DFT results

Q: What does DFT (r2SCAN) give for Ce3B12N2 (I4/mmm, No. 139)?
A: The atomic volume is 11 A^3/atom.

Task: estimate the DFT (PBE) result for Ti4Sb3 (I-43d, No. 220).
Answer: atomic volume 20 A^3/atom

Task: estimate the DFT (r2SCAN) result for Sm3PbC (Pm-3m, No. 221).
Answer: atomic volume 26 A^3/atom

Q: What does DFT (PBE) give for TaCr2 (Fd-3m, No. 227)?
A: The atomic volume is 14 A^3/atom.
Experiment gives TaCr2 (P63/mmc) a volume of 14.11 Å³/atom (diffraction).

Task: estimate the DFT (r2SCAN) result for Na3BN2 (C2/m, No. 12).
Answer: atomic volume 14 A^3/atom
Experimentally, Na3BN2 (P21/c) has a volume of 13.87 Å³/atom (diffraction).

Q: What does DFT (PBE) give for CaRh2Si2 (I4/mmm, No. 139)?
A: The atomic volume is 17 A^3/atom.

Task: estimate the r2SCAN+U result for AgFe2OF5 (Imm2).
Answer: atomic volume 13 A^3/atom

Q: What does DFT (PBE) give for CrAsO4 (I41md)?
A: The atomic volume is 10 A^3/atom.

Q: What does DFT (r2SCAN) give for cobalt disilicide (Cmce, No. 64)?
A: The atomic volume is 12 A^3/atom.
In the lab, CoSi2 (Fm-3m) shows a volume of 12.87 Å³/atom (diffraction).

Task: estimate the r2SCAN+rVV10 result for Na4Cu3Cr6S12 (P1, No. 1).
Answer: atomic volume 17 A^3/atom

Task: estimate the r2SCAN+rVV10 result for mercury(II) metavanadate (C2/c, No. 15).
Answer: atomic volume 12 A^3/atom
In experiments on HgV2O6 (Pbca), the volume is 11.81 Å³/atom (diffraction).

Task: estimate the r2SCAN+U result for NiAlBO4 (Pnma, No. 62).
Answer: atomic volume 9 A^3/atom

Q: What does DFT (PBE) give for ReOsB4 (Pmma, No. 51)?
A: The atomic volume is 9 A^3/atom.

Q: What does r2SCAN+rVV10 give for Hg2Cl (I4/mmm)?
A: The atomic volume is 27 A^3/atom.

Task: estimate the r2SCANh result for Li15Sb2As3 (P6_3/mmc, No. 194).
Answer: atomic volume 17 A^3/atom

Task: estimate the DFT (r2SCAN) result for Mg3PdP2 (I-42d, No. 122).
Answer: atomic volume 18 A^3/atom

Q: What does r2SCAN+rVV10 give for RbSb2Se4 (P-1)?
A: The atomic volume is 30 A^3/atom.

Task: estimate the r2SCAN+rVV10 result for BaNi6C2 (Fd-3m, No. 227).
Answer: atomic volume 13 A^3/atom

Task: estimate the DFT (PBE) result for Ti2Ta3Ru5 (R-3m, No. 166).
Answer: atomic volume 15 A^3/atom

Q: What does DFT (r2SCAN) give for RbPdAuCl4 (P-1, No. 2)?
A: The atomic volume is 28 A^3/atom.

Task: estimate the DFT (r2SCAN) result for Ba3Si4B4O17 (P-1).
Answer: atomic volume 12 A^3/atom

Q: What does r2SCANh give for NaN3 (R-3m)?
A: The atomic volume is 14 A^3/atom.

Q: What does DFT (r2SCAN) give for RhAuCd2 (Fm-3m)?
A: The atomic volume is 17 A^3/atom.

Q: What does DFT (r2SCAN) give for Sr2CaUO6 (C2/m)?
A: The atomic volume is 15 A^3/atom.